Simulation summary

Calculations on Au2InGa2 [P6_3/mmc, hexagonal] (+1% uniaxial strain along [0001]) with optB86b-vdW yield a calculated energy band gap of 0.00 eV.
Calculations on PVO4 [Cmcm, orthorhombic] with r2SCAN yield a largest atomic spin magnetic moment of 1.835 μ_B. In experiments on it, the ordered moment is 0.8 μB (for V, 2 K, neutron powder diffraction).
With vdW-DF-cx, we obtain for Ta2W3 [R-3m, rhombohedral] (-1.5% uniaxial strain along [0001]) a near-Fermi-level density of states (DOS, window half-width ≈ 0.2 eV) of 0.505 states/eV per atom, an E_strained − E_unstrained of 3.425 meV/atom and a σ_uniaxial (tensile > 0) of -4.617 GPa.
Calculations on Fe2AsTe [P6_3/mmc, hexagonal] with rev-vdW-DF2 yield a magnetization M of 0.43 μB/atom.
Calculations on Ba2YTaO6 [P4/mmm, tetragonal] with r2SCAN (remark: doubtful) yield a directionally averaged hole effective mass (harmonic mean) of 0.719 m₀.
With rev-vdW-DF2, we obtain for TiRuAl [Amm2, orthorhombic] (+3% uniaxial strain along [001]) a volume of 15.6 Å³ per atom.
Calculations on C18H16N4O2 [P-1, triclinic] (at 4 GPa) with rVV10 (remark: doubtful) yield a directionally averaged hole effective mass (harmonic mean) of 4.614 m₀.
With PBEsol, we obtain for La2NiSb [Pnma, orthorhombic] an enthalpy of formation of -0.81 eV atom⁻¹.
With LDA, we obtain for Sc3S2 [R-3m, rhombohedral] (-3% biaxial strain in the (10-10) plane) a near-Fermi-level density of states (DOS, window half-width ≈ 0.2 eV) of 0.950 states/eV per atom.
With HSE06, we obtain for CaLaMn4As4 [P4/mmm] a lowest zone-center optical phonon frequency (negative if imaginary) of 27.47 cm-1.
With r2SCAN, we obtain for Mg4ZnS5 [R-3m] a volume of 17.3 Å³ per atom.
With PBEsol, we obtain for 4H-Ag [P6_3/mmc, hexagonal] (-2% uniaxial strain along [0001]) a volume of 16.6 Å³ per atom. Experimentally, unstrained Ag (P63/mmc) has a volume of 18.04 Å³/atom (diffraction).
Calculations on a free-standing 2D crystal of As2Se3 (+1.2% biaxial strain in its plane) with rev-vdW-DF2 yield a valence band maximum below the vacuum level of 5.34 eV.
Calculations on Ag2LiSbSe4 [I-42m, tetragonal] with WC (remark: doubtful: it includes the strain energy of another functional's geometry) yield an enthalpy of formation of -0.27 eV atom⁻¹.
With r²SCANh, we obtain for C3Si [Pmma, orthorhombic] a calculated lowest direct bandgap of 1.651 eV.
With LDA, we obtain for Mn2AlB2 MAB phase [Cmmm, orthorhombic] (spins up-up-down) a near-Fermi-level density of states (DOS, window half-width ≈ 0.4 eV) of 0.617 states/eV per atom, a largest atomic spin magnetic moment of 0.001 μ_B, an energy difference ΔE with respect to the FM-initialised solution of 0.000 meV per Mn atom and a degree of spin polarisation around E_F of 5.75 %. When Mn2AlB2 (Cmmm) is measured, the ordered moment is 0.71 μB (for Mn, 1.6 K, neutron powder diffraction).